First-principles data

SiGe (space group #119) by PBE -> cell volume per atom 17.3 Å³ per atom
Mo4S5Se3 (space group #8), -1.2% (100) biaxial strain by vdW-DF2 -> cell volume per atom 21.2 Å³ per atom
WHf2GeO8 (space group #3) by PET-OMat-S (machine-learned potential) -> cell volume per atom 14.3 Å³ per atom
SnSe2O6 (space group #205) by MACE-MPA-0 (machine-learned potential) -> cell volume per atom 16.4 Å³ per atom
wurtzite GaAs (space group P63mc), -1% biaxial strain in the (10-10) plane by PBE -> cell volume per atom 23.6 Å³ per atom [experimental value: unstrained GaAs (F-43m): volume 22.59 Å³/atom (diffraction)]
cubic perovskite YAlO3 (space group Pm-3m), at 2.5 GPa by r2SCAN -> cell volume per atom 9.9 Å³ per atom [experimental value: YAlO3 (P63/mmc) at ambient pressure: volume 12.34 Å³/atom (diffraction)]
IrTi5Hf2Si8 (space group #6), +1.2% (010) biaxial strain by PET-OMat-S (machine-learned potential) -> cell volume per atom 15.5 Å³ per atom
zinc-blende AlAs (space group F-43m) by PBE+D3(BJ) -> cell volume per atom 22.9 Å³ per atom [experimental value: volume 22.67 Å³/atom (diffraction)]
Sn3P4 (space group #176) by LDA -> cell volume per atom 27.9 Å³ per atom
lonsdaleite (C), -4.5% (10-10) biaxial strain by AIREBO (force field) -> cell volume per atom 5.1 Å³ per atom [experimental value: unstrained C (P63/mmc): volume 5.66 Å³/atom (diffraction)]
TaWSe3Te (space group P3m1) by PBE+D3(BJ) -> cell volume per atom 21.7 Å³ per atom
A15-type V3Ge, -4.5% (001) biaxial strain by PBEsol -> cell volume per atom 12.4 Å³ per atom [experimental value: unstrained V3Ge (Pm-3n): volume 13.69 Å³/atom (diffraction)]